Q: What does GW (G0W0 from PBE) give for a sheet of SbSeCl in P21/m (1 layer)?
A: The computed minimum direct energy gap is 2.732 eV.

Task: estimate the HSE06 result for the HgNa₂F₄(010) surface in C2/m, monoclinic (8.5 Å film).
Answer: computed minimum direct energy gap 3.904 eV

Q: What does HSE06 give for Zn₃HgS₄ in P3m1, trigonal?
A: The computed minimum direct energy gap is 1.882 eV.

Task: estimate the LDA result for a sheet of BiSb2GaTe6 in P1 (2 layers).
Answer: computed minimum direct energy gap 0.630 eV

Q: What does HSE12s give for a sheet of W2SeTe3 in P21/m (2 layers)?
A: The computed minimum direct energy gap is 1.370 eV.

Q: What does HSE06 give for GaScN₂ in R3̄m, rhombohedral?
A: The computed minimum direct energy gap is 4.219 eV.

Q: What does HSE06+D3 give for an ultrathin sheet of Mo₄Se₇S in R3m, rhombohedral (2 layers)?
A: The computed minimum direct energy gap is 1.958 eV.

Task: estimate the r2SCAN+rVV10+SOC result for TiInTlF₆ in Cm, monoclinic.
Answer: computed minimum direct energy gap 2.733 eV

Task: estimate the SCAN result for Rb2MgCl2Br2 in I4/mmm.
Answer: computed minimum direct energy gap 5.105 eV

Q: What does TASK give for the (0001) surface of Li3As in P63/mmc (7.8 Å film)?
A: The computed minimum direct energy gap is 2.554 eV.

Task: estimate the MS1 result for CaMoO4 in I41/amd.
Answer: computed minimum direct energy gap 4.277 eV
When CaMoO4 (I41/a) is measured, the band gap is 3.87 eV (powder, optical band gap).

Task: estimate the mBEEF result for the strontium trisulfide(100) surface in P4̄2₁m, tetragonal (6.7 Å film).
Answer: computed minimum direct energy gap 2.065 eV

Q: What does HISS give for the Ag₂SrTe₂(101̄1) surface in P3̄m1, trigonal (10.6 Å film)?
A: The computed minimum direct energy gap is 2.310 eV.

Q: What does HSE06 give for anhydrous magnesium sulfate in I4̄, tetragonal?
A: The computed minimum direct energy gap is 7.417 eV.

Q: What does HSE06+D3 give for a sheet of Hf4TiSSe9 in Cm (2 layers)?
A: The computed minimum direct energy gap is 0.967 eV.

Task: estimate the rVV10 result for a sheet of Sb2SeTe2 in P2/m (1 layer).
Answer: computed minimum direct energy gap 0.854 eV
When bulk Sb2SeTe2 (alloy, R-3m) is measured, the band gap is 0.42 eV (98 K, FTIR).

Task: estimate the r²SCAN result for an ultrathin sheet of Hf₂S₂SeTe in Pm, monoclinic (2 layers) (remark: doubtful: the gap is so narrow that the bands may be crossed or inverted).
Answer: computed minimum direct energy gap 0.272 eV

Q: What does HSE06 give for the RbCs₂I₃(100) surface in Immm, orthorhombic (5.3 Å film)?
A: The computed minimum direct energy gap is 4.623 eV.

Q: What does r2SCAN+rVV10 give for the (001) surface of Ta2TiO6 in P42/mnm (8.9 Å film)?
A: The computed minimum direct energy gap is 0.828 eV.

Task: estimate the HSEsol result for the LaRbSe₂(112̄0) surface in R3̄m, rhombohedral (4.4 Å film).
Answer: computed minimum direct energy gap 3.504 eV

Q: What does PBEsol give for the HgSbAs(112̄0) surface in R3m, rhombohedral (7.8 Å film)?
A: The computed minimum direct energy gap is 0.807 eV.

Task: estimate the TM result for the PtK₂H₄(100) surface in P4₂/mnm, tetragonal (13.9 Å film).
Answer: computed minimum direct energy gap 2.921 eV

Task: estimate the HSE06@PBE result for epsilon-indium(II) selenide in P6̄m2, hexagonal.
Answer: computed minimum direct energy gap 1.023 eV
Experiment gives InSe (P-6m2) a band gap of 1.31 eV (4 K, near-band-edge photoluminescence peak).

Q: What does r²SCAN give for the (11-20) surface of HgZn4S2Te3 in R3m (8.3 Å film)?
A: The computed minimum direct energy gap is 1.761 eV.